First-principles data

* In6GaP7 [R3m, #160]: GFN1-xTB (tight binding) V/N 25.9 Å³ per atom
* hcp elemental cadmium [P63/mmc, #194], at 3 gigapascals: PBEsol minimum optical phonon frequency ω_min at the Γ point (imaginary modes negative) 43.49 1/cm, phonon-limited in-plane resistivity ρ_ab at 300 K 5.959 micro-ohm cm, ρ_c (phonon-limited, 300 K) 7.872 micro-ohm cm, λ_e-ph 0.380, electronic MFP λ_e (T = 300 K) 19.28 nm; vs experiment: Cd (P63/mmc) at ambient pressure: resistivity 6.87 μΩ cm (single crystal, in the basal plane, 298 K), resistivity 7.79 μΩ cm (single crystal, along c, at normal temperature), electron–phonon coupling constant 0.38 (by McMillan's formula, inverted McMillan formula from Tc and the Debye temperature)
* Ta6NiPt3 [Amm2, #38], (100)-plane biaxial strain: +0.75%: HSE12s V/N 16.6 Å³ per atom
* cadmium tetraphosphide [P21/c, #14]: r²SCAN (remark: without LO-TO splitting) ω_max(Γ) 479 1/cm
* Hf2Cd [I4/mmm, #139], cell parameters taken from Hf2Sb: rMS-RPBEl N(E) within ~0.2 eV of E_F 0.961 states/eV per atom, mean carrier speed at the Fermi energy 3.765 10⁵ m/s
* Ge2SO3 [P21]: LDA calculated band gap 2.71 eV
* Hf3Pb [Pm-3m, #221]: PBEsol N(E) within ~0.2 eV of E_F 1.008 states/eV per atom, mean carrier speed at the Fermi energy 3.261 10⁵ m/s
* SrCaPb2TeSeS2 [Pm, #6]: LDA V/N 27.4 Å³ per atom